DFT results

β-Mn2V2O7 (C2/m), -1.2% uniaxial strain along [010] by PBE -> maximum site-projected spin moment 4.123 μ_B, strain energy 0.519 meV per atom, stress along the uniaxial loading direction (positive for tension) -0.983 GPa; vs expt.: unstrained Mn2V2O7 (alpha, triclinic, P-1): ordered moment 5.19 μB (single crystal, for Mn, 4 K, single-crystal neutron diffraction refinement)
Zr6BSn2 (P-62m, no. 189) by PET-OMat-S (machine-learned potential) -> elastic modulus C44 71.98 GPa
RbFeF4 (P4/mmm) by WC -> maximum site-projected spin moment 4.022 μ_B
ilmenite TiFeO3 (R-3), +1% biaxial strain in the (0001) plane by PBE -> (0001) out-of-plane strain -1.002 %
SnGe2STe2 (Cm) by MACE-MPA-0 (machine-learned potential) -> mean atomic volume 28.0 Å^3/atom
InGaZnO4 (R3m, no. 160), ε_biax = -2% in the (0001) plane by PBEsol -> lattice parameter a 3.248 angstrom, lattice constant c 26.24 angstrom, crystallographic density Dx 6.520 g/cc, mean nearest-neighbour distance 1.971 angstrom, shortest bond length from O to its first coordination sphere 1.875 angstrom, d_max from O to its first coordination shell 2.174 angstrom; vs expt.: InGaZnO4 (amorphous): density 5.9 g/cm³ (film, X-ray reflectivity)
Mn3Ir (P6_3/mmc, no. 194), -2.25% uniaxial deformation along [1-100], cell otherwise fixed by PBE -> computed bandgap 0.00 eV; vs expt.: unstrained Mn3Ir (L12 (AuCu3 type), Pm-3m): band gap 0 eV (metallic, no gap)
HgV2P4O14 (P-1, no. 2), ε_biax = -1% in the (010) plane by AM05 (remark: doubtful) -> strain energy 0.910 meV per atom, average in-plane stress (tensile positive) -1.202 GPa
RuRhCo2 (P4/mmm) by PET-OMat-S (machine-learned potential) -> E_f 0.14 eV/atom
ordered Si0.5Ge0.5 (P3m1, no. 156) by LDA -> E_f 0.03 eV/atom
ordered CsBr0.5I0.5 (P4/mmm, no. 123) by LDA -> computed smallest valence-to-conduction band gap at the same k-point 3.366 eV
GePb3 (P2/m, no. 10) by PET-OMAD-S (machine-learned potential) -> E_f 0.12 eV/atom
GaAlNAs (P3m1, no. 156) by PBEsol -> near-Fermi-level density of states (DOS, window half-width ≈ 0.2 eV) 0.103 states/eV per atom
ordered PtS0.5Se1.5, isolated sheet, -1% in-plane biaxial strain by PBEsol -> mean nearest-neighbour distance 2.434 angstrom, height difference Δz between the highest and lowest atoms 2.713 angstrom, shortest bond length from S to its first coordination sphere 2.379 angstrom, d_max from S to its first coordination shell 2.393 angstrom
berndtite (SnS2) (P-3m1, no. 164), +1.5% shear, axes [11-20] and [1-100] by PBE+D3(BJ) -> mean nearest-neighbour distance 2.572 angstrom, shortest bond length from S to its first coordination sphere 2.572 angstrom, d_max from S to its first coordination shell 2.592 angstrom
CdPbSSe (Pmm2, no. 25), with the lattice vectors of CdHgSSe by PBEsol -> computed smallest valence-to-conduction band gap at the same k-point 1.041 eV
ordered In0.5Ga0.5As (R-3m, no. 166), ε_biax = +1.6% in the (0001) plane by PET-OMat-S (machine-learned potential) -> mean atomic volume 21.9 Å^3/atom
ordered ZnS0.5Se0.5 (P3m1, no. 156), uniaxial strain ε = +3% along [11-20] by Stillinger-Weber (force field) -> strain energy 4.985 meV per atom, stress along the uniaxial loading direction (positive for tension) 2.551 GPa
NbWS2Se2 (Pm), +1.5% uniaxial strain along [010] by PBE+D3(BJ) -> lattice parameter a 5.653 angstrom, b-axis lattice constant 3.329 angstrom, lattice constant c 12.38 angstrom, crystallographic density Dx 7.110 g/cc, mean nearest-neighbour distance 2.473 angstrom, shortest bond length from S to its first coordination sphere 2.417 angstrom
HfTi2VO8 (Cmm2, no. 35) by revPBE -> total magnetic moment per atom 0.08 μB/atom
breithauptite (NiSb), uniaxial strain ε = -2% along [0001] by r2SCAN -> near-Fermi-level density of states (DOS, window half-width ≈ 0.2 eV) 0.479 states/eV per atom, Fermi velocity averaged over the Fermi surface 6.316 10⁵ m/s, strain energy 3.555 meV per atom, stress along the uniaxial loading direction (positive for tension) -3.006 GPa
Co2NiSn6 (P-3m1) by vdW-DF-cx -> E_f -0.07 eV/atom
VNbTe5 (Amm2) by PET-OMat-S (machine-learned potential) -> E_f -0.05 eV/atom
WC-type VC by WC -> density of states at the Fermi energy 1.094 states/eV per atom, Fermi velocity averaged over the Fermi surface 2.656 10⁵ m/s